First-principles data

With optPBE-vdW, we obtain for In_Ga in GaTaHfC (P-3m1, #164) (1 in 8) a density of states within about 0.4 eV of the Fermi level of 0.323 states/eV per atom.

When Al3Pu (Pm-3m) is measured, a = 4.262 Å (Cu3Au type). With PBEsol, we obtain for L12 Al3Pu (remark: not the ground state) a lattice constant a of 4.224 Å.

Calculations on a W5Nb4(100) slab (I4/mmm, #139) (14.4 Å film) with HISS yield a calculated band gap of 0.00 eV.

Calculations on an Al3Co2Rh(110) slab (P4/mmm, #123) (6.1 Å film) with HSE06 yield a calculated band gap of 0.00 eV.

With HSE06, we obtain for a Rh3Ir(110) slab (Pmmm, #47) (4.4 Å film) a calculated band gap of 0.00 eV.

Calculations on In_Ge in Zn2ScGe (P4/mmm, #123) (1 in 8) with PBEsol yield a substitution energy of 0.55 eV.

Calculations on neutral As_Ga in Al3GaAs3Sb (Pmm2, #25) (32-atom cell, from the pure elements) with PBEsol yield a defect formation energy of 1.87 eV.

With TM, we obtain for neutral Hf_Ni in ordered Hf0.5Zr0.5Ni2 (F-43m, #216) (24-atom cell, from the pure elements) (remark: doubtful: it includes the strain energy of another functional's geometry) a defect formation energy of 0.91 eV.

Calculations on Cd3MgS2Se2 (R3m, #160) with PBEsol yield a volume of 25.9 Å³ per atom.

Calculations on Sb substituting for Mg (site 1 of 2) in Mg2PbMnO6 (R3) (1 in 8) with MS-PBEl (remark: doubtful: the moment doesn't fit the electron count, so bands are partly filled on this k-mesh) yield a net spin moment of the cell of 11.89 μB and a largest spin moment on one atom of 2.822 μB.

Calculations on Cu_Ti in cubic TiS2 (Fd-3m, #227) (25% Cu) with PBEsol yield a lattice constant a of 9.586 Å, a mean distance from the doped site to its 6 nearest neighbours of 2.381 Å and a change in volume per atom of -0.969 %.

Calculations on neutral Nb_W (site 2 of 3) in ordered Ta0.2Nb0.8W (P4/mmm, #123) (40-atom cell) with BEEF-vdW yield a density of states within about 0.4 eV of the Fermi level of 0.782 states/eV per atom.

With r2SCAN, we obtain for a free-standing 2D crystal of HgTeSe2 a calculated widest gap near the Fermi level of 1.848 eV and a calculated gap between filled and empty levels of 1.848 eV.

With vdW-DF-C09, we obtain for a neutral Ni interstitial in Y3NiAl3 (P-1) (28-atom cell, from the pure elements) (remark: doubtful: it includes the strain energy of another functional's geometry) a defect formation energy of 0.04 eV.

Calculations on SnTi3Sc2Na2O12 (R3, #146) with MACE-MPA-0 (machine-learned potential) yield a volume of 11.5 Å³ per atom.

With sX-LDA, we obtain for an Al4ZnAs4Se(11-20) slab (R3m, #160) (6.0 Å film) an ionization potential of 5.77 eV.

Experimentally, Cd0.5Zn0.5S0.5Se0.5 (wurtzite, P63mc) has a band gap of 2.43 eV (film, 300 K, optical transmission). With evGW0@PBEsol, we obtain for Hg substituting for Zn (next to 4 S) in CdZnSSe (P-4m2) (1 in 8) a calculated widest gap near the Fermi level of 1.565 eV and a calculated gap between filled and empty levels of 1.565 eV.

Calculations on Na_Mg in TiMg6O8 (Fm-3m, #225) (1 in 24) with MS-B86bl yield a net spin moment of the cell of 0.998 μB and a largest spin moment on one atom of 0.072 μB.

Calculations on an InCo(10-10) slab (P6/mmm, #191) (10.4 Å film) with HISS yield a calculated band gap of 0.00 eV.

With r2SCAN, we obtain for In3Au4Ba2Sb (C222, #21) a lattice constant a of 6.978 Å, a lattice constant b of 6.998 Å and a lattice constant c of 10.91 Å.

With r2SCAN, we obtain for SnIn2Cu4Sb (Pm, #6) a density of states within about 0.4 eV of the Fermi level of 0.318 states/eV per atom, a shear modulus (Hill average) of 24.00 GPa, a Young's modulus (Hill average) of 65.31 GPa, a highest zone-centre vibration of the computed cell of 196.9 cm⁻¹, a Poisson's ratio (Hill average) of 0.361 and a longitudinal speed of sound in a polycrystal of 3.635 km/s.

With HSEsol, we obtain for Al3Cu2Pt3 (P4mm, #99) a density of states within about 0.4 eV of the Fermi level of 0.277 states/eV per atom.

Calculations on Pt_Ir (6-fold site) in Ni5Ir3Si8 (Cm, #8) (1 in 6) with HSE06 yield a density of states within about 0.4 eV of the Fermi level of 0.164 states/eV per atom.

With HSE06, we obtain for V substituting for W (site 3 of 4) in Cr3W4CN6 (P3m1) (25% V) a density of states within about 0.4 eV of the Fermi level of 0.469 states/eV per atom.